DFT results

* Ba$_2$Y$_2$SbAs in Cmcm: M11-L calculated band gap 0.00 eV
* Nb$_2$Cr$_3$C$_2$ in C2/m: HSE06 hybrid DFT density of states within about 0.4 eV of the Fermi level 0.376 states/eV per atom
* BaBi$_2$O$_4$ in C2/m: rev-vdW-DF2 volume 19.3 Å³/atom
* Ni$_2$PtF$_8$, (001)-cut slab, slab thickness of about 8 Å, surface indexed in the ordered cell: HISS (remark: not the ground state) electron affinity 5.02 eV
* copper zinc tin sulfide (Cu$_2$ZnSnS$_4$) in I$\bar{4}$: DFT-LDA (remark: doubtful) calculated widest gap near the Fermi level 0.315 eV
* SrMg$_3$C$_8$ in Cm: GGA-PBEsol formation energy 0.45 eV/atom
* La5NiTe2 in Pbam, (010) surface, 18.8 Å film: r2SCAN meta-GGA mean distance to the nearest neighbour 2.972 Å, distance between the film's outermost nuclei 17.60 Å, shortest distance between two atoms 2.599 Å
* NbF4 in I4/mmm: r2SCAN+D3(BJ) lattice constant a 4.074 Å, lattice constant c 7.912 Å, density 4.271 g/cm³, mean distance to the nearest neighbour 1.939 Å, mean spacing of the layers 3.956 Å; vs experiment: a = 4.081, c = 8.162 Å (powder X-ray diffraction), density 4.01 g/cm³ (powder, directly observed density)